Computed values

At the PBEsol level, magnesium aluminium oxide spinel (-4.5% biaxial strain in the (001) plane, other dimensions held) shows a calculated smallest direct gap of 6.106 eV.
Experimentally, BP (F-43m) has a smallest direct gap of 4.25 eV (film, photo- and electroreflectance). According to PBE+D3, zinc-blende BP (F-43m) has a calculated smallest direct gap of 3.462 eV.